Calculated properties

orthorhombic strontium orthoplumbate (Cmce) by PBEsol → E_form -2.11 eV per atom [measured: Sr2PbO4 (Pbam): formation enthalpy = -1565 kJ/mol, or -2.317 eV/atom (powder, 298.15 K, isoperibol solution calorimetry in 6M HCl)]